Simulation summary

Within r2SCAN, the (010) Ba2Nb2O7 surface [Cmcm] is found to have an E_surf of 0.31 J/m^2.

Pr2Ni3Ge5 [Ibam] was studied in r2SCAN (remark: 4f levels left out), where its computed bandgap energy equals 0.00 eV.

Within r²SCANh, MgBe2N2 [P-3m1] is found to have an atomic volume of 7.5 Å³/atom. When MgBe2N2 (P-3m1) is measured, the volume is 7.70 Å³/atom (diffraction).

Within derived from AMSET without the carriers' screening of phonons (r²SCAN's bands fitted to HSE06's, with spin-orbit coupling), and from the phonons' Boltzmann equation (r²SCAN), CuGaSiSe4 [I-4] is found to have a dimensionless figure of merit at 600 K, optimised over electron concentration, with the phonon thermal conductivity scaled from 300 K of 0.13.